DFT results

SevenNet-l3i5 (machine-learned potential) gives BaSr5GaBiO2 in P4/mmm a bulk modulus of 29 GPa.
GGA-PBEsol predicts that Al3Co in Pm-3m has a bulk modulus of 135 GPa.
GGA-PBE predicts that GeSi3C3Sn in P3m1 has a bulk modulus of 130 GPa.
MACE-MPA-0+D3(BJ) (machine-learned potential) gives K5Sr2P3 in I4/mmm a bulk modulus of 25 GPa.
PET-OMAD-S (machine-learned potential) gives Sn2Si4C3Ge3 in P3m1 a bulk modulus of 101 GPa.
GGA-PBEsol predicts that Cd2Zn4Se3Te3 in P3m1 has a bulk modulus of 52 GPa.
In experiments on GaAs (F-43m), the bulk modulus is 75 GPa (cubic). GGA-PBEsol gives zincblende gallium monoarsenide in F-43m a bulk modulus of 69 GPa.
MACE-MPA-0 (machine-learned potential) predicts that RbNaO2 in Pmmn has a bulk modulus of 32 GPa.
GGA-PBEsol predicts that In2Al3P4As in Imm2 has a bulk modulus of 76 GPa.
SevenNet-0 (machine-learned potential) predicts that Mg2CdZn3O6 in P31m has a bulk modulus of 119 GPa.
GGA-PBE predicts that Ca2Pt3O8 in R-3m has a bulk modulus of 119 GPa.
SevenNet-l3i5 (machine-learned potential) gives BaSrScTaO6 in F-43m a bulk modulus of 149 GPa.
SevenNet-l3i5+D3(BJ) (machine-learned potential) predicts that In3GaSe3S in Pm has a bulk modulus of 30 GPa.
rev-vdW-DF2 predicts that LaSnPb2 in P4/mmm has a bulk modulus of 48 GPa.
Measurements on ZrN (Fm-3m) find a bulk modulus of 248 GPa. PET-MAD-S 1.6 (machine-learned potential) gives rock-salt ZrN in Fm-3m a bulk modulus of 209 GPa.
PET-OMat-S (machine-learned potential) predicts that Rh2CoCu3Ni2 in Fmm2 has a bulk modulus of 166 GPa.